Computed values

compound & space group & system & experiment & method & remark & result \\
\hline
ZnIn$_{2}$SnO$_{6}$ & #146 & -1.2% uniaxial strain along [0001] & - & GGA-PBEsol & doubtful & average high-frequency dielectric constant 5.011; static refractive index n(0) averaged over directions 2.239 \\
Cs2TlInBr4 & P2/m & - & - & GGA-PBEsol & - & average high-frequency dielectric constant 3.688; static refractive index n(0) averaged over directions 1.920 \\
Zn$_{5}$SSe$_{3}$Te & #44 & - & - & GGA-PBEsol & doubtful & average high-frequency dielectric constant 7.597; directionally averaged lattice thermal conductivity κ$_{L}$ at 300 K 10.67 W/mK; average κ$_{L}$ at 300 K (isotopically pure) 11.02 W/mK; static refractive index n(0) averaged over directions 2.756 \\
Cs$_{2}$InGaSe$_{4}$ & #5 & - & - & r2SCAN+D4 & - & average high-frequency dielectric constant 4.136; static refractive index n(0) averaged over directions 2.034 \\
MgIn$_{2}$SnN$_{4}$ & #121 & on the lattice of MgGa2SnN4 & - & GGA-PBEsol & doubtful & average high-frequency dielectric constant 6.853; static refractive index n(0) averaged over directions 2.618 \\
Ga$_{6}$ScAlO$_{12}$ & #148 & - & - & GGA-PBEsol & - & average high-frequency dielectric constant 4.373; static refractive index n(0) averaged over directions 2.091; signed birefringence (n$_{ε}$ − n$_{ω}$) -0.062 \\
Ra2YBiO6 & C2/m & - & - & GGA-PBEsol & - & average high-frequency dielectric constant 4.922; static refractive index n(0) averaged over directions 2.219 \\
MgSiO$_{3}$ & #72 & - & MgSiO3 (Pbca): electronic permittivity 2.69 (along b, 60 K, polarised infrared reflectance); MgSiO3 (clinoenstatite): refractive index 1.654 (at 589 nm, single value for biaxial crystal) & r2SCAN+D3(BJ) & - & average high-frequency dielectric constant 2.292; static refractive index n(0) averaged over directions 1.514 \\
YGa$_{3}$N$_{4}$ & #25 & - & - & r2SCAN meta-GGA & doubtful: two programs disagree under PBEsol & average high-frequency dielectric constant 6.121; static refractive index n(0) averaged over directions 2.474 \\
Zn$_{2}$Sn$_{2}$GeO$_{8}$ & #5 & - & - & r2SCAN meta-GGA & - & average high-frequency dielectric constant 3.895; static refractive index n(0) averaged over directions 1.974 \\
BaCa2I5Br & Cm & - & - & r2SCAN+D4 & - & average high-frequency dielectric constant 3.297; static refractive index n(0) averaged over directions 1.816 \\
HfZr3O8 & Pm & - & - & GGA-PBEsol & - & average high-frequency dielectric constant 6.155; static refractive index n(0) averaged over directions 2.481 \\
AgCu2PS4 & Pmn21 & +1.6% biaxial strain in the (001) plane, other dimensions held & - & GGA-PBEsol & doubtful & average high-frequency dielectric constant 9.374; static refractive index n(0) averaged over directions 3.062 \\
BaCaPdO$_{4}$ & #10 & - & - & r2SCAN+D3(BJ)-ATM & doubtful & average high-frequency dielectric constant 4.721; static refractive index n(0) averaged over directions 2.173 \\
Ca$_{4}$NAsTe & #63 & - & - & GGA-PBEsol & doubtful & average high-frequency dielectric constant 8.323; directionally averaged lattice thermal conductivity κ$_{L}$ at 300 K 1.939 W/mK; average κ$_{L}$ at 300 K (isotopically pure) 1.950 W/mK; static refractive index n(0) averaged over directions 2.885 \\
La$_{2}$SnSe$_{4}$ & #12 & - & - & r2SCAN+D3(BJ)-ATM & - & average high-frequency dielectric constant 8.009; static refractive index n(0) averaged over directions 2.830 \\
CaMg$_{2}$Se$_{2}$S & #44 & - & - & r2SCAN meta-GGA & - & average high-frequency dielectric constant 5.331; static refractive index n(0) averaged over directions 2.309 \\
Ag2 Be1 I4 & I$\bar{4}$2m, #121 & - & - & DFT-LDA & - & average high-frequency dielectric constant 4.665; static refractive index n(0) averaged over directions 2.160; signed birefringence (n$_{ε}$ − n$_{ω}$) 0.005 \\
Mg$_{2}$Zn$_{3}$Te$_{5}$ & #119 & - & - & r2SCAN+D4 & - & average high-frequency dielectric constant 6.545; static refractive index n(0) averaged over directions 2.558; signed birefringence (n$_{ε}$ − n$_{ω}$) -0.037 \\
KSbTe2 & R3m & - & - & AK13 & - & average high-frequency dielectric constant 10.08; static refractive index n(0) averaged over directions 3.175 \\
SrAg$_{2}$Te$_{2}$ & #164 & - & - & HLE16 & - & average high-frequency dielectric constant 6.084; static refractive index n(0) averaged over directions 2.466 \\
Mg$_{3}$HgS$_{4}$ & #215 & - & - & GGA-PBEsol & - & average high-frequency dielectric constant 5.133; directionally averaged lattice thermal conductivity κ$_{L}$ at 300 K 5.249 W/mK; average κ$_{L}$ at 300 K (isotopically pure) 5.345 W/mK; static refractive index n(0) averaged over directions 2.266; signed birefringence (n$_{ε}$ − n$_{ω}$) 0.000 \\
Mg$_{2}$CdZnO$_{4}$ & #115 & -1% uniaxial strain along [001] & - & r2SCAN+D3(BJ)-ATM & - & average high-frequency dielectric constant 3.693; static refractive index n(0) averaged over directions 1.922 \\
CaBi$_{2}$O$_{4}$ & #12 & - & - & r2SCAN+D4 & - & average high-frequency dielectric constant 4.580; static refractive index n(0) averaged over directions 2.140 \\
Ag$_{4}$Zn$_{2}$Si$_{2}$Se$_{3}$S$_{5}$ & #1 & - & - & r2SCAN meta-GGA & - & average high-frequency dielectric constant 6.187; static refractive index n(0) averaged over directions 2.487 \\
Ag3 K1 Rb2 Sb2 & R$\bar{3}$m, #166 & - & - & HLE16 & - & average high-frequency dielectric constant 5.511; static refractive index n(0) averaged over directions 2.348 \\
Al$_{5}$P$_{2}$As$_{3}$ & #5 & - & - & r2SCAN meta-GGA & - & average high-frequency dielectric constant 7.862; static refractive index n(0) averaged over directions 2.804 \\
Mg3CdS4 & P-43m & - & - & DFT-LDA & - & average high-frequency dielectric constant 4.613; static refractive index n(0) averaged over directions 2.148; signed birefringence (n$_{ε}$ − n$_{ω}$) 0.000 \\
BaNiO3 & P63mc & -1.5% uniaxial strain along [11-20] & - & GGA-PBEsol & doubtful & average high-frequency dielectric constant 6.386; static refractive index n(0) averaged over directions 2.527 \\
MgHgZn$_{2}$Te$_{4}$ & #8 & - & - & GGA-PBEsol & doubtful & average high-frequency dielectric constant 9.225; static refractive index n(0) averaged over directions 3.037 \\
Be$_{2}$Zn$_{2}$Te$_{3}$Se & #6 & - & - & r2SCAN+D3(BJ)-ATM & - & average high-frequency dielectric constant 6.999; static refractive index n(0) averaged over directions 2.646 \\
RbLiHgTe$_{2}$ & #67 & - & - & GGA-PBEsol & - & average high-frequency dielectric constant 6.110; static refractive index n(0) averaged over directions 2.472 \\